Calculated properties

compound  symmetry  case  functional  calculated widest gap in the density of states around EF [eV]  calculated gap between the highest occupied and lowest unoccupied levels [eV]  observed
tetragonal SrTiO3  I4/mcm  Se substituting for Ti, 1 in 8  HSE06 hybrid DFT  2.041  2.041  undoped SrTiO3 (perovskite, I4/mcm): band gap = 3.22 eV (single crystal, 8 K, photoluminescence)
YPSe4  P-1  As at the Se position (As(Se)) (site 1 of 4), 1-in-16 replacement  optB88-vdW  0.766  0.000  -